Simulation summary

| formula | space group | system | experimental value | theory | remark | result |
|---|---|---|---|---|---|---|
| chalcopyrite As2CdSn | - | +1.5% biaxial strain in the (110) plane | - | PET-OMat-S (machine-learned potential) | - | volume 30.2 A^3/atom |
| monoclinic Ni3Pt4W2 | #12 | +2.4% uniaxial strain along [100] | - | HISS | - | average DOS within approximately ±0.2 eV of the Fermi level 0.335 states/eV per atom |
| monoclinic C10H16N4O4 | #14 | at 2 GPa | - | r²SCAN+D3(BJ) | - | longest center-to-vertex distance in the N coordination polyhedron 1.154 Å; relative change in volume ΔV/V0 -8.132 % |
| monoclinic MgO2Zn | #12 | -1.5% biaxial strain in the (001) plane | MgO2Zn (alloy, P63mc): band gap 4.5 eV (film) | DFT-HSE06 | - | calculated lowest direct bandgap 4.160 eV |
| monoclinic Ni5Ti | #12 | - | - | DFT-HSE06 | - | calculated band gap 0.00 eV |
| tetragonal Ag4MgPd4 | #139 | +3% biaxial strain in the (110) plane, other dimensions held | - | DFT-r2SCAN | - | average DOS within approximately ±0.2 eV of the Fermi level 0.325 states/eV per atom; E(ε) − E(0) 22.00 meV per atom; mean in-plane normal stress in the tension-positive convention 6.767 GPa |
| monoclinic AuSe2Sr | #12 | - | - | DFT-r2SCAN | - | harmonic mean of the directional hole effective masses 0.679 m₀ |
| orthorhombic Pd5Re | #65 | - | - | MACE-MPA-0 (machine-learned potential) | - | bulk modulus B0 192 GPa |
| monoclinic IrRh8RuV2 | #12 | +1.2% shear strain between [100] and [010] | - | DFT-r2SCAN | - | average DOS within approximately ±0.4 eV of the Fermi level 0.886 states/eV per atom; E(ε) − E(0) 1.282 meV per atom; stress in shear 2.566 GPa |
| trigonal Co3Cu5Pt4 | #156 | on the lattice of Co3Ag4Cu5 | - | DFT-HSE06 | doubtful: the cell isn't fully relaxed | average DOS within approximately ±0.4 eV of the Fermi level 0.412 states/eV per atom; near-EF spin polarization -24.46 %; maximum local spin moment 2.297 μ_B |
| orthorhombic Ca2Co2NSi | #71 | - | - | MACE-MPA-0 (machine-learned potential) | without LO-TO splitting | highest phonon wavenumber at q = 0 (without LO–TO splitting) 699 cm-1 |
| tetragonal Al5CoNi3Pt | #107 | +1.5% biaxial strain in the (001) plane | - | CHGNet 0.3.0 (machine-learned potential) | - | E(ε) − E(0) 2.280 meV per atom; mean in-plane normal stress in the tension-positive convention 2.039 GPa |